First-principles data

Measurements on CuGaS2 (chalcopyrite, I-42d) find a bulk modulus of 97 GPa. MACE-MPA-0 (machine-learned potential) gives hexagonal copper gallium sulfide in P6₃/mmc, No. 194 a bulk modulus B0 of 71 GPa.
MACE-MPA-0 (machine-learned potential) gives rhombohedral TaNb₂MoCo₈ in R3m, No. 160 a bulk modulus B0 of 225 GPa.
Experimentally, ZrB2 (P6/mmm) has a bulk modulus of 215 GPa (AlB2 type). DFT-PBEsol gives AlB2-type ZrB2 in P6/mmm a bulk modulus B0 of 251 GPa.
PBE+D3(BJ) gives rhombohedral Mg₂AsBr in R3m, No. 160 a bulk modulus B0 of 30 GPa.
DFT-PBEsol gives tetragonal ordered Sn₀.₀₆₂₅Si₀.₄₃₇₅Ge₀.₅ in P4̄m2, No. 115 a bulk modulus B0 of 78 GPa.
PET-OMat-S+D3(BJ) (machine-learned potential) gives Al2AsSb in R3m a bulk modulus B0 of 61 GPa.
In experiments on Ir (Fm-3m), the bulk modulus is 355 GPa. DFT-PBE gives fcc iridium a bulk modulus B0 of 351 GPa.
PET-OMAD-S+D3(BJ) (machine-learned potential) gives rhombohedral ordered GaTe₀.₅Se₀.₅ in R3m, No. 160 a bulk modulus B0 of 37 GPa.
EAM (force field) gives monoclinic TiWTa₂ in C2/c, No. 15 a bulk modulus B0 of 186 GPa.
In the lab, CaMg2 (P63/mmc) shows a bulk modulus of 31.5 GPa (single crystal, Hill average of measured single-crystal elastic constants). revPBE predicts that hexagonal Laves phase CaMg₂ has a bulk modulus B0 of 29 GPa.
rigid-ion Morse (force field) gives cubic ordered Ca₀.₅Sr₀.₅SnO₃ in Fm3̄m, No. 225 a bulk modulus B0 of 157 GPa.
SevenNet-l3i5+D3(BJ) (machine-learned potential) predicts that trigonal Sr₃In₃Si₂TaO₁₄ in P321, No. 150 (remark: doubtful: the cell is unstable against strain in DFT) has a bulk modulus B0 of 94 GPa.